DFT results

Task: estimate the LAK result for AlCo$_{2}$ (space group Fd$\bar{3}$m).
Answer: density of states within about 0.2 eV of the Fermi level 0.788 states/eV per atom, spin polarisation near the Fermi level -54.42 % and largest spin moment on one atom 1.872 μB

Task: estimate the HSE06 hybrid DFT result for Ni2Mo3O8 (space group P63mc) (+1% biaxial strain in the (0001) plane) (remark: doubtful: a label or description may not fit the structure that was computed).
Answer: largest spin moment on one atom 1.724 μB
Experiment gives unstrained Ni2Mo3O8 (hexagonal, polar honeycomb M2Mo3O8 type, P63mc) an ordered moment of 1.47 μB (single crystal, for Ni, 2 K, single-crystal neutron diffraction).

Q: What does HSE06 hybrid DFT give for Ti$_{2}$TaNbRu$_{2}$Al$_{10}$ (space group I4/mmm)?
A: The energy of formation is -0.38 eV/atom.

Q: What does r2SCAN meta-GGA give for ordered Ga$_{0.5}$Al$_{0.5}$N (space group Cm) (+0.75% isotropic strain within the (100) plane)?
A: The mean electron mass is 0.25 m_e.

Task: estimate the r²SCAN+rVV10 result for CoNi$_{12}$Cu$_{3}$ (space group P4/mmm).
Answer: net moment 0.57 μB/atom

Task: estimate the HSE06 hybrid DFT result for CsRbCdNiF$_{6}$ (space group F$\bar{4}$3m) (spin-unpolarized) (remark: doubtful: it includes the strain energy of another functional's geometry).
Answer: energy relative to the ferromagnetic start 3238 meV per Ni atom

Q: What does r²SCAN+D3(BJ) give for Nb$_{4}$S$_{6}$TeSe (space group Pm)?
A: The mean distance from the Nb site to its 6 nearest neighbours is 2.530 Å.

Task: estimate the DFT (PBEsol) result for a sheet of ordered AlSe$_{0.5}$S$_{0.5}$ (remark: doubtful).
Answer: mean electron mass 0.53 m_e

Q: What does r2SCAN meta-GGA give for TiTa$_{5}$NiPt (space group Pmm2)?
A: The lattice constant a is 5.102 Å, the lattice constant b is 5.117 Å, the lattice constant c is 5.056 Å, the density is 15.18 g/cm³ and the mean distance to the nearest neighbour is 2.601 Å.

Q: What does r²SCAN+D3(BJ)-ATM give for Ba$_{2}$Pt$_{2}$Pd$_{2}$Sb$_{3}$ (space group I$\bar{4}$m2)?
A: The density of states within about 0.2 eV of the Fermi level is 0.377 states/eV per atom.

Task: estimate the DFT (PBEsol) result for PdCu$_{3}$Au$_{3}$In$_{5}$ (space group P3m1).
Answer: calculated band gap 0.00 eV

Task: estimate the r²SCAN+D3(BJ)-ATM+SOC result for Pt2Si (space group I4/mmm) (+3.6% biaxial strain in the (100) plane).
Answer: density of states within about 0.2 eV of the Fermi level 0.246 states/eV per atom, mean Fermi velocity 10.59 10⁵ m/s, energy relative to the unstrained cell 25.76 meV/atom and mean in-plane stress, positive in tension 6.732 GPa

Q: What does r2SCAN meta-GGA give for W$_{3}$VCrN$_{5}$ (space group R3m) (remark: not the ground state)?
A: The density of states within about 0.2 eV of the Fermi level is 0.498 states/eV per atom, the spin polarisation near the Fermi level is 35.08 % and the largest spin moment on one atom is 2.797 μB.

Q: What does SevenNet-l3i5 (machine-learned potential) give for ordered Ba0.5Sr0.5HfO3 (space group I-42m)?
A: The volume is 14.4 Å³/atom.

Task: estimate the r2SCAN meta-GGA result for CdSnGePAs (space group P1).
Answer: density of states within about 0.2 eV of the Fermi level 0.048 states/eV per atom, shear modulus (Hill average) 30.51 GPa, Young's modulus (Hill average) 77.89 GPa, Poisson's ratio (Hill average) 0.276, longitudinal speed of sound in a polycrystal 4.186 km/s and transverse speed of sound in a polycrystal 2.327 km/s

Q: What does r²SCAN+D3(BJ) give for Cd$_{2}$FeO$_{3}$Cl (space group P4/nmm)?
A: The net moment is 0.68 μB/atom.

Q: What does r2SCAN meta-GGA give for Hf2Ge (space group I4/mcm) (+0.5% uniaxial strain along [001])?
A: The volume is 19.3 Å³/atom.

Q: What does HSE06+BSE give for Sb2S3 (space group R-3c) (at 1.5 GPa)?
A: The median energy of the optical transitions is 3.721 eV.

Task: estimate the PET-OMat-S (machine-learned potential) result for Ti$_{8}$Fe$_{6}$IrPt (space group I4/mmm).
Answer: elastic constant C44 68.52 GPa, Poisson's ratio (Hill average) 0.330, longitudinal speed of sound in a polycrystal 5.708 km/s, transverse speed of sound in a polycrystal 2.873 km/s and elastic Debye temperature 402.4 K

Q: What does DFT (PBEsol) give for Au$_{4}$Ag$_{2}$Cd$_{3}$ (space group C2/m) (-0.8% isotropic strain within the (010) plane)?
A: The calculated band gap is 0.00 eV.

Q: What does N12 give for NdNiBi (space group F$\bar{4}$3m)?
A: The density of states within about 0.2 eV of the Fermi level is 2.663 states/eV per atom, the mean Fermi velocity is 0.781 10⁵ m/s, the spin polarisation near the Fermi level is 79.25 % and the largest spin moment on one atom is 3.169 μB.

Q: What does DFT (PBEsol) give for Sc$_{3}$Ga (space group P6$_{3}$/mmc)?
A: The energy of formation is -0.35 eV/atom.

Task: estimate the EAM (force field) result for ordered Mo$_{0.125}$W$_{0.875}$ (space group P4/mmm).
Answer: volume 15.9 Å³/atom

Q: What does PET-OMat-S (machine-learned potential) give for MgY$_{2}$Pd$_{3}$ (space group P4/mmm) (remark: without LO-TO splitting)?
A: The top optical phonon is 254 cm-1.

Q: What does r2SCAN meta-GGA give for Pd$_{6}$AlSb (space group Amm2)?
A: The lattice constant a is 7.872 Å, the lattice constant b is 5.582 Å, the lattice constant c is 16.77 Å, the density is 10.65 g/cm³ and the mean distance to the nearest neighbour is 2.731 Å.

Q: What does HSE06 hybrid DFT give for Pb$_{3}$CdSe$_{4}$ (space group I4/mmm) (at 4 GPa)?
A: The volume is 26.1 Å³/atom.

Q: What does DFT (PBEsol) give for YCr$_{2}$Si$_{2}$ (space group I4/mmm) (+2% (001) biaxial strain, out-of-plane dimension fixed)?
A: The mean distance to the nearest neighbour is 2.548 Å, the shortest distance from Cr to its first shell of neighbours is 2.425 Å and the longest distance from Cr to its first shell of neighbours is 2.425 Å.

Task: estimate the DFT (PBEsol) result for BiSb3Te6 (space group C2/m) (C2/m order with 37% unlike pairs).
Answer: density 7.170 g/cm³ and mean distance to the nearest neighbour 3.069 Å

Task: estimate the r2SCAN meta-GGA result for N-niobia (-1.2% isotropic strain within the (001) plane).
Answer: energy relative to the unstrained cell 5.151 meV/atom and mean in-plane stress, positive in tension -4.880 GPa

Task: estimate the HSE06 hybrid DFT result for ordered Cd$_{0.8}$Zn$_{0.2}$O (space group R3m).
Answer: calculated smallest direct gap 1.076 eV and median energy of the optical transitions 4.986 eV
Measurements on Cd0.8Zn0.2O (alloy, Fm-3m) find an optical gap of 2.52 eV (film, Optical gap).

Q: What does DFT (PBEsol) give for SrLaScO4 (space group I4mm)?
A: The mean electron mass is 0.71 m_e.

Q: What does TM give for NbWAu8 (space group P4/m)?
A: The energy of formation is 0.20 eV/atom.